As2LiSn2 in R-3m, no. 166 by optB86b-vdW → cell parameter a 4.013 Å, cell length c 25.257 Å
B2 LaMg by B3LYP → E_f -0.17 eV atom⁻¹ [measured: formation enthalpy -24.3 kJ/mol (β-brass type, 292 K)]
Tl2S in R3 by revTPSS → atomic volume 29.0 Å^3/atom [measured: volume 28.91 Å³/atom (diffraction)]
CrO6Sc3 in R-3, no. 148 by LAK → atomic volume 11.6 Å^3/atom
spinel-type C4HgK2N4 by HSE06 → calculated band gap 7.47 eV
chalcopyrite InLiTe2 by r2SCAN → atomic volume 33.7 Å^3/atom
rock-salt SY by revPBE → cell parameter a 5.562 Å [measured: a = 5.466 Å]
zinc-blende GaN in F-43m by AM05 → cell parameter a 4.502 Å [measured: a = 4.531 Å (zincblende)]
calcite-type CCoO3 by HSEsol → E_f -1.57 eV atom⁻¹ [measured: formation enthalpy -713 kJ/mol, or -1.478 eV/atom (298 K)]
1T-Te2Ti by PBE → atomic volume 28.5 Å^3/atom [measured: volume 26.76 Å³/atom (diffraction)]
CuSiO3·H2O dioptase by LDA → atomic volume 9.5 Å^3/atom [measured: volume 9.92 Å³/atom (diffraction)]
orthorhombic Cl2Pb by PBEsol → E_f -1.19 eV atom⁻¹ [measured: formation enthalpy -1.246 eV/atom (cotunnite, 298 K)]
spinel CdCr2S4 by optB86b-vdW → E_f -0.75 eV atom⁻¹
NaO6Si2V in C2/c, no. 15 by RPBE → cell parameter a 9.885 Å, length of lattice vector b 8.895 Å, cell length c 5.408 Å, lattice angle β 106.76 ° [measured: a = 9.634, b = 8.741, c = 5.296 Å (on the paper's own axes)]
NiSO4·H2O in C2/c by vdW-DF3-opt2 → E_f -1.21 eV atom⁻¹
CeNi2Al3 in P6/mmm by r2SCAN0 → E_f -0.63 eV atom⁻¹
half-Heusler MnNiSb by r2SCAN → cell parameter a 5.896 Å [measured: a = 5.903 Å (C1b half-Heusler)]
Ca5(PO4)3F in P63/m by HSE06 → calculated band gap 7.43 eV
cubic perovskite F3KMg by r2SCAN+D3 → calculated band gap 8.41 eV
orthorhombic BF4Na by revTPSS → cell parameter a 6.986 Å, length of lattice vector b 6.309 Å, cell length c 6.968 Å [measured: a = 6.842, b = 6.272, c = 6.795 Å (293 K, synchrotron powder XRD, on the paper's own axes)]
layered LiVO2 in R-3m by HSE06 → calculated smallest direct band-gap energy E_g,dir 3.04 eV
Ni3P in I-4 by r2SCAN+D4 → rigidity modulus μ of the isotropic aggregate 65.7 GPa, orientation-averaged Young's modulus 180 GPa, aggregate Poisson's ratio 0.367, elastic stiffness c11 292 GPa, elastic stiffness c12 197 GPa, elastic stiffness c13 185 GPa
FeB-type YPt in Pnma by vdW-DF2 → E_f -1.46 eV atom⁻¹ [measured: formation enthalpy -208 kJ/mol (powder, direct synthesis calorimetry at 1473 K)]
Tl2CdSnSe4 in I-42m, on the r2SCAN+rVV10 structure by G0W0@r2SCAN → calculated band gap 1.58 eV [measured: band gap 1.39 eV (optical)]
KTiO(AsO4) in Pna21 by r2SCANh → atomic volume 14.5 Å^3/atom [measured: volume 14.56 Å³/atom (diffraction)]
B1 BrLi by revPBE → cell parameter a 5.611 Å [measured: a = 5.49 Å (298 K)]
cubic Y2O3 in Ia-3 by SCAN → atomic volume 14.9 Å^3/atom [measured: volume 15.07 Å³/atom (298 K, diffraction)]
YBCO (Ba2YCu3O7) by MS2 → cell parameter a 3.822 Å, length of lattice vector b 3.867 Å, cell length c 11.622 Å [measured: a = 3.813, b = 3.881, c = 11.63 Å (diffraction, on the paper's own axes)]
K2O4W in C2/m, no. 12 by optB86b-vdW → E_f -2.34 eV atom⁻¹ [measured: formation enthalpy -1510.3 kJ/mol, or -2.2362 eV/atom]
orthorhombic GaLiS2, based on the r2SCAN crystal structure by G0W0@r2SCAN → calculated smallest direct band-gap energy E_g,dir 4.92 eV [measured: band gap 3.93 eV (300 K, optical absorption)]
cubic Laves phase Fe2Zr by r2SCAN+rVV10 → E_f -0.20 eV atom⁻¹ [measured: formation enthalpy -75 kJ/mol]
Fe2Ta in P63/mmc, no. 194 by vdW-DF3-opt2 → atomic volume 12.5 Å^3/atom